Compound; Space group; System; Theory; Remark; Result; observed
AlBN2; P-4m2; -; SCAN; -; "calculated widest band gap in the vicinity of the Fermi level 3.570 eV; calculated gap between the highest occupied and lowest unoccupied levels 3.570 eV"; -
SrCaSi; Pnma; (100) surface, 8.1 Å film; PET-OMAD-S (machine-learned potential); -; surface energy per unit area 0.60 J m⁻²; -
Hf3N4; Fd-3m; neutral Hf vacancy (6-fold site), 28-atom cell; DFT-PBEsol; doubtful: the moment doesn't fit the electron count, so bands are partly filled on this k-mesh; "M_tot per cell 0.760 μ_B; largest on-site spin moment 0.088 μ_B"; -
ordered Sc0.5In0.5N; -; (11-20) slab, approx. thickness: 8 Å, orientation: {110} (parent cubic basis), substitution: Sb for outermost N; rev-vdW-DF2; -; calculated electronic band gap 0.00 eV; -
AgBr4Sb; P2/m; two-dimensional (2D) nanosheet, 2 layers thick; PBE+D3(BJ); -; electron affinity (EA) 4.62 eV; -
AlCInTe; R3m; (11-20) face, d_slab = 5.8 Å; DFT-PBE; doubtful: it includes the strain energy of another functional's geometry; surface energy per unit area 0.73 J m⁻²; -
α-ClHfN; -; -; PBE0@PBE; -; calculated smallest direct gap 4.014 eV; ClHfN (R-3m): smallest direct gap 4.0 eV (powder, optical spectroscopy)
rock-salt SSc; -; (110) face, d_slab = 3.6 Å; DFT (r2SCAN); -; work function φ 2.99 eV; -
ordered Mg0.5Zn0.5F2; P-42_1m; Li-for-Zn substitution (Li_Zn), 1 of 4 replaced; DFT-PBE; -; largest on-site spin moment 0.105 μ_B; -
AlCV2 MAX phase; -; neutral vanadium vacancy (Vac_V), 32-atom simulation cell; DFT-PBEsol; -; DOS within ~0.4 eV of E_F 0.549 states/eV per atom; -
Pt4SSe7; Pm; -; DFT (LDA); doubtful: it includes the strain energy of another functional's geometry; formation energy -0.41 eV atom⁻¹; -
ordered Ga0.8Al0.2P; I-4m2; -; MACE-MPA-0+D3(BJ) (machine-learned potential); -; volume 20.2 A^3/atom; -